rVV10 predicts that Ni3 Te8 V1 in C2/m, #12 has an energy of formation of -0.17 eV/atom.
PBE+D3(BJ) predicts that a 2D form of Bi2 Sb2 Se3 Te3 in Cm, #8 (2 layers) has a computed smallest direct gap of 0.485 eV.
PBEsol gives Al6 Hf1 Zr1 in I4mm, #107 a lattice constant a of 3.977 Å and a lattice constant c of 17.12 Å.
PBE0@PBE gives a V(O)× center (3-fold site) in Hf2 O8 Sn1 Zr1 in Fmm2, #42 (24-atom cell) (remark: doubtful: a label or description may not fit the structure that was computed) a computed widest gap near the Fermi level of 4.616 eV and a computed gap between filled and empty levels of 4.616 eV.
LDA gives Ge1 Ni6 Si1 in P4/mmm, #123 (remark: doubtful) a density of states within about 0.4 eV of the Fermi level of 0.570 states/eV per atom.
PW91 gives a sheet of HfZrTaSe6 a density of states within about 0.4 eV of the Fermi level of 0.327 states/eV per atom.
vdW-DF-C09 gives a sheet of Al8Te2Se3S3 in Cm (1 layer) (remark: doubtful) an ionization energy of 5.15 eV.
PBE predicts that rutile germanium oxide(100) surface (20.1 Å film) has a mean distance to the nearest neighbour of 1.886 Å, a distance between the film's outermost nuclei of 19.90 Å and a shortest distance between two atoms of 1.836 Å.
r²SCAN+rVV10 gives a neutral C-on-Si antisite (next to 1 C) in Si3C2 in R-3m (40-atom cell) a density of states within about 0.4 eV of the Fermi level of 0.107 states/eV per atom.
PBEsol+D3(BJ) predicts that Al1 As6 Ga3 In2(10-10) surface in P31m, #157 (18.4 Å film) has an electron affinity of 4.19 eV.
r²SCAN gives the (110) surface of AlN in F-43m (4.6 Å film) a mean distance to the nearest neighbour of 1.816 Å, a distance between the film's outermost nuclei of 3.071 Å and a shortest distance between two atoms of 1.783 Å.
r²SCAN+rVV10 gives a neutral Si vacancy (next to 4 Si) in Sn3Si5 in P-43m (32-atom cell) (remark: doubtful: the moment doesn't fit the electron count, so bands are partly filled on this k-mesh) a computed gap between filled and empty levels of 0.000 eV.
LDA predicts that the (100) surface of SnSiO4 in P-421m (4.4 Å film) has an electron affinity of 5.58 eV.
HSE06 predicts that Br1 Cl1 Ti1(100) surface in P4/nmm, #129 (9.2 Å film) has an ionization energy of 5.11 eV.
PBE gives Ca1 Ga2(10-10) surface in P63/mmc, #194 (15.7 Å film) a surface energy of 1.20 J/m2.
PBE predicts that a V(Ca)× center in Ca1 Pt6 Zr1 in P4/mmm, #123 (32-atom cell) has a mean outward shift of the defect site's first shell of neighbours of -0.090 Å and a largest shift of a host atom of 0.143 Å.
LDA predicts that Cd substituting for Ga in InGa3Sb4 in P-43m (1 in 12) (remark: doubtful: it includes the strain energy of another functional's geometry) has a substitution energy of 0.44 eV.
r²SCAN gives Cl1 K2 P1 Pb1(100) surface in Cmmm, #65 (13.1 Å film) a surface energy of 0.10 J/m2.
r²SCAN gives C1 Nb1 Ta1 in P3m1, #156 a lattice constant a of 3.123 Å and a lattice constant c of 4.965 Å.
PBE predicts that Al1 Ga1 N2 in Cm, #8 has a mean electronic relative permittivity of 5.157 and a long-wavelength refractive index (mean over directions) of 2.271. As measured, Al0.5Ga0.5N (alloy, P63mc) has an electronic permittivity of 4.4 (film, in the basal plane, infrared ellipsometry).
r²SCAN+rVV10 predicts that Hg2 Te3 Zn1(010) surface in Imm2, #44 (6.9 Å film) (remark: doubtful: it includes the strain energy of another functional's geometry) has a surface energy of 0.28 J/m2.
LDA gives Co1 Mn1 Si1(100) surface in Pnma, #62 (8.4 Å film) a work function of 4.36 eV.
vdW-DF-C09 gives a sheet of Hf2TiSe3Te3 in Cm (2 layers) a work function of 4.99 eV.
rev-vdW-DF2 predicts that manganese arsenide(001) surface in Pnma, #62 (11.9 Å film) (remark: doubtful: it includes the strain energy of another functional's geometry) has a surface energy of 1.64 J/m2.
SevenNet-0 (machine-learned potential) gives Al2 Ga2 In1 Sb5(11-20) surface in R3m, #160 (6.7 Å film) a surface energy of 0.37 J/m2.
SevenNet-l3i5 (machine-learned potential) predicts that Ge4 Mo2 Nb1 Si4 W1 in P1, #1 has a volume of 14.7 Å³/atom.
PET-OMAD-S (machine-learned potential) predicts that the (100) surface of LaBC in I4mm (9.9 Å film) has a surface energy of 0.66 J/m2.
HSEsol gives a (001) film of LiTiO2 (about 8 Å thick, with In for the outermost Ti) (remark: doubtful: this k-mesh is coarse for a metal) a work function of 3.75 eV.
MACE-MPA-0 (machine-learned potential) predicts that Ag2 In2 Se3 Te1 in Fmm2, #42 has a bulk modulus of 39 GPa.
LDA predicts that a V(Pd)× center in Ca1 P2 Pd2 in I4/mmm, #139 (25-atom cell) has a density of states within about 0.4 eV of the Fermi level of 0.374 states/eV per atom.
HSE06@PBE predicts that Mg1 O2 Zn1(11-20) surface in R-3m, #166 (9.0 Å film) has a computed band gap of 2.86 eV. As measured, Mg0.5Zn0.5O (alloy) has a band gap of 4.5 eV (film).
WC predicts that mercuric telluride in F-43m, #216 has a computed gap between filled and empty levels of 0.000 eV.